intermetallic TaW, (100)-oriented slab, ~8 Å thick, outermost Ta replaced by V; PBEsol; net magnetic moment 0.31 μB per atom
orthorhombic ordered CoNiHf₀.₅Zr₀.₅Si₂ (C222, #21); PBEsol; density of states within about 0.4 eV of the Fermi level 0.653 states/eV per atom; spin polarisation near the Fermi level 1.25 %; largest spin moment on one atom 0.324 μB; energy of mixing from Co4HfZrSi4 and Ni4HfZrSi4 in the Cmmm structure 23.46 meV/atom
fcc Ag; LDA; bulk modulus 138 GPa [experiment: bulk modulus = 104 GPa (fcc)]
SiO2 (P6322), neutral O vacancy (site 1 of 2), 36-atom cell; HSE06@PBE; calculated widest gap near the Fermi level 6.701 eV; calculated gap between filled and empty levels 6.701 eV [experiment: undoped SiO2 (amorphous, fused silica): band gap = 9.0 eV (298 K)]
rhombohedral Ge₂Si₂C (R3m, #160); PBEsol; lattice constant a 3.599 Å; lattice constant c 45.29 Å
NiAs-type CrTe (P6₃/mmc, #194), (101̄0) face, 10.7-Å-thick slab; PBE; net magnetic moment 1.98 μB per atom
B20 MnSi, (001) face, 8.9-Å-thick slab; BLYP (remark: doubtful: it includes the strain energy of another functional's geometry); surface energy 1.40 J/m²
trigonal ordered Cd₀.₅Hg₀.₅Se (P3m1, #156), (112̄0) face, 4.4-Å-thick slab; r2SCAN+D4; electron affinity 3.93 eV
monoclinic ordered In₀.₂₅Al₀.₇₅As (Cc, #9); r2SCAN (remark: doubtful: it includes the strain energy of another functional's geometry); formation energy -0.56 eV per atom
orthorhombic ordered Sn₀.₅Ge₀.₅O₂ (Pmn2₁, #31), neutral oxygen vacancy (next to 3 Sn), periodic cell with 24 atoms; PBE+D3; calculated widest gap near the Fermi level 0.521 eV; calculated gap between filled and empty levels 0.521 eV
orthorhombic intermetallic NbW₃ (Cmmm, #65); r2SCAN; volume 16.4 Å³ per atom
monoclinic ordered Al₂Sn₀.₅Ge₀.₅SiO₇ (Cm, #8); PBEsol (remark: doubtful: it includes the strain energy of another functional's geometry); formation energy -2.61 eV per atom
trigonal MgZn₂O₃ (magnesium zinc oxide) (P3̄m1, #164), +3% in-plane biaxial strain, (0001)-oriented (pseudocubic {111}); r2SCAN+D3(BJ); calculated widest gap near the Fermi level 2.425 eV; calculated gap between filled and empty levels 2.425 eV [experiment: MgZn2O3 (alloy, P63mc): band gap = 3.99 eV (film, optical transmission)]
rhombohedral ordered ZnS₀.₅Se₀.₅ (R3m, #160), (112̄0) face, 7.8-Å-thick slab; PBE+D3(BJ); ionization potential 5.86 eV
ordered In₀.₅Al₀.₅P, (112̄0)-oriented slab, ~8 Å slab cut parallel to the {110} planes of the cubic parent structure; optB88-vdW; ionization potential 5.75 eV
trigonal In₂GaSb₃ (indium gallium antimonide) (P3m1, #156), tin dopant on a gallium site, 1 out of 4; PBEsol; substitution energy 0.54 eV
zinc-blende CdS (F-43m); PBE0; calculated band gap 2.79 eV [experiment: band gap = 2.42 eV (sphalerite, 298 K)]
trigonal In₃Ga₂AlN₆ (indium gallium aluminum nitride) (P3m1, #156); PBEsol; lattice constant a 3.340 Å; lattice constant c 16.44 Å
monoclinic ordered Si₀.₅Ge₀.₅ (Cm, #8), bismuth dopant on a germanium site (site 4 of 5), with 10% bismuth; r2SCAN+rVV10; calculated widest gap near the Fermi level 0.468 eV; calculated gap between filled and empty levels 0.000 eV [experiment: Si0.5Ge0.5 (alloy, amorphous): optical gap = 1.43 eV (film, hydrogenated a-Si,Ge:H, about 50 at.% Ge, magnetron sputtered, Tauc plot)]
orthorhombic ordered In₀.₇₅Ga₀.₂₅P₀.₂₅As₀.₇₅ (Pmm2, #25), neutral arsenic antisite on the indium site (site 1 of 3), periodic cell with 32 atoms; PBEsol; mean outward shift of the defect site's first shell of neighbours -0.012 Å; largest shift of a host atom 0.024 Å
cuprite-type Ag2O (Pn-3m), (111) surface, 8.0 Å film; r2SCAN; electron affinity 4.44 eV
wurtzite InSb (P63mc), (10-10) surface, 11.9 Å film; r2SCAN; ionization potential 4.75 eV [experiment: InSb (F-43m): ionisation energy = 4.77 eV]
hexagonal TiFe₆Ge₆ (titanium iron germanide) (P6/mmm, #191), silicon dopant on a germanium site (site 1 of 3), with 16.7% silicon; PBE (remark: doubtful); density of states within about 0.4 eV of the Fermi level 0.910 states/eV per atom; spin polarisation near the Fermi level -28.34 %; net spin moment of the cell 9.088 μB; largest spin moment on one atom 1.532 μB
wurtzite AlN (P6₃mc, #186), biaxially strained by +0.75% in the (0001) plane; PBEsol; lattice constant a 3.138 Å; lattice constant c 4.959 Å [experiment: unstrained AlN (wurtzite, P63mc): a = 3.112 Å]
rutile CrO2 (P42/mnm), (100) surface, 11.0 Å film; MACE-MPA-0 (machine-learned potential); surface energy 0.86 J/m²
ordered In₀.₅Ga₀.₅S₀.₅Se₀.₅, zinc dopant on an indium site in a sheet, 1 out of 9; PBE (remark: doubtful); work function 5.85 eV
tetragonal intermetallic FeCu₃ (P4/mmm, #123); EAM (force field); shear modulus (Hill average) 40.87 GPa; Young's modulus (Hill average) 111.2 GPa; elastic constant C11 223.0 GPa; elastic constant C12 62.81 GPa; elastic constant C13 119.1 GPa; elastic constant C33 149.0 GPa
monoclinic YSc₂Al₃N₆ (yttrium scandium aluminum nitride) (Cm, #8); r2SCAN+rVV10; volume 10.9 Å³ per atom
tetragonal ordered Si₀.₅Sn₀.₂₅Ge₀.₂₅ (P4/mmm, #123); r2SCAN; bulk modulus 79 GPa
orthorhombic ordered Ge₀.₇₅Si₀.₂₅O₂ (Cmmm, #65), neutral silicon antisite on the germanium site (site 1 of 2), relative to the pure elements, supercell of 24 atoms; PBEsol (remark: doubtful: it includes the strain energy of another functional's geometry); formation energy -2.69 eV
monoclinic ferroelectric SnPS₃, neutral sulfur vacancy (site 3 of 6), periodic cell with 40 atoms; LDA; calculated widest gap near the Fermi level 1.624 eV; calculated gap between filled and empty levels 1.624 eV
trigonal Hf₃SSe₅ (P3m1, #156), neutral hafnium vacancy (site 3 of 3), periodic cell with 63 atoms; PBE+D3(BJ) (remark: doubtful: the moment doesn't fit the electron count, so bands are partly filled on this k-mesh); net spin moment of the cell 0.655 μB; largest spin moment on one atom 0.063 μB